Calculated properties

kesterite Cu2ZnSnSe4, point defect Y_Sn, 1 in 4 | DFT-HSE06 | substitution energy E_sub -2.29 eV
MnPt3Cu(010) slab (Cmcm, no. 63), 9.2 Å film | DFT-HSE06 (remark: not the ground state) | electron work function 5.64 eV
Fr2ZnTe2 (C2/c), neutral Te vacancy, 30-atom cell | DFT-HSE06 | calculated maximum bandgap in the neighbourhood of the Fermi energy 1.709 eV | calculated occupied-unoccupied gap 1.709 eV
ordered In0.25Ga0.75Te0.25Se0.75 (P1, no. 1), neutral point defect V_Ga (site 1 of 6), 32-atom cell, from the pure elements | PET-MAD-S 1.6 (machine-learned potential) (remark: doubtful: it includes the strain energy of another functional's geometry) | ΔE_f 2.07 eV
Pt2Si3 (P63/mmc, no. 194) | SG4 | D(E) averaged from about 0.2 eV below to about 0.2 eV above E_F 0.293 states/eV per atom
FePd2Al4 (R-3m, no. 166) | PET-OMat-S (machine-learned potential) | volume 14.9 Å³/atom
Pb2GeO4 (Pmc21, no. 26) | DFT-r2SCAN | effective mass of electrons 0.38 m_e
Mo10Si5P (C2, no. 5), neutral point defect V_Mo (6-fold site), 32-atom cell | DFT (LDA) | D(E) averaged from about 0.4 eV below to about 0.4 eV above E_F 0.654 states/eV per atom
Pt3PdS8 (R-3m, no. 166) | r²SCAN+D3(BJ) | calculated minimum vertical band gap 0.677 eV
Sc2IrPt(110) slab (P4/mmm, no. 123), 9.1 Å film | HISS | electron work function 4.10 eV
ordered Ga0.8Al0.2P0.8As0.2(100) slab (I-4m2, no. 119), 5.8 Å film | DFT-HSE06 | ionization potential 5.73 eV
Ba2YOsO6 (Fm-3m, no. 225), point defect Hf_Y, 1 in 4 | DFT-PBEsol (remark: not the ground state; doubtful) | D(E) averaged from about 0.4 eV below to about 0.4 eV above E_F 0.220 states/eV per atom | spin polarization near the Fermi level -3.00 % | total magnetic moment per cell 4.905 μB
NiZnAs (P4/nmm, no. 129), neutral point defect Zn_Ni, 24-atom cell, from the pure elements | DFT (LDA) (remark: doubtful: it includes the strain energy of another functional's geometry) | ΔE_f 0.82 eV
HfTi2Al2, (100) film, about 7 Å thick (on the ordered crystal's own axes), with Ga for the outermost Al | MS1 | D(E) averaged from about 0.2 eV below to about 0.2 eV above E_F 1.062 states/eV per atom
Mg3PtPd2(110) slab (P4/mmm, no. 123), 12.7 Å film | DFT-r2SCAN | E_surf 1.38 J m-2
B8 MgTe | DFT-HSE06 | calculated maximum bandgap in the neighbourhood of the Fermi energy 1.406 eV | calculated occupied-unoccupied gap 1.406 eV [observed: MgTe (phase not stated): band gap = 3.6 eV]
Ti3Al7(110) slab (C2/m, no. 12), 3.7 Å film | DFT-HSE06 | D(E) averaged from about 0.2 eV below to about 0.2 eV above E_F 0.265 states/eV per atom
ordered Sc0.375In0.25Al0.375N (P3m1, no. 156) | DFT-PBEsol | ε(0) 11.8
HfCr3 (C2/m, no. 12), point defect Sc_Hf (16-fold site), 1 in 9 | DFT-r2SCAN | substitution energy E_sub 0.74 eV
antifluorite Mg2Ge (Fm-3m, no. 225), point defect Cl_Ge, 1 in 16 | optB88-vdW (remark: doubtful: it includes the strain energy of another functional's geometry) | substitution energy E_sub 0.19 eV
RuZn6 (Fm-3m), Cu substituting for Zn, 1 in 24 | r²SCAN+SOC (remark: doubtful: it includes the strain energy of another functional's geometry) | substitution energy E_sub -0.02 eV
Lu2Te3 (Fddd, no. 70) | HISS+SOC | calculated minimum vertical band gap 1.154 eV
ordered In0.8Al0.2P (I-4m2, no. 119) | HSEsol | calculated minimum vertical band gap 1.699 eV | directionally averaged hole effective mass (harmonic mean) 0.221 m_e [observed: In0.8Al0.2P (P63mc): band gap = 1.8 eV (nanostructure, 300 K, broad cathodoluminescence peak assigned to the shell)]
Mg3ScZr2 (C2/m, no. 12), neutral point defect V_Mg (next to 8 Mg, 2 Sc and 2 Zr), 36-atom cell | DFT-r2SCAN | D(E) averaged from about 0.4 eV below to about 0.4 eV above E_F 0.899 states/eV per atom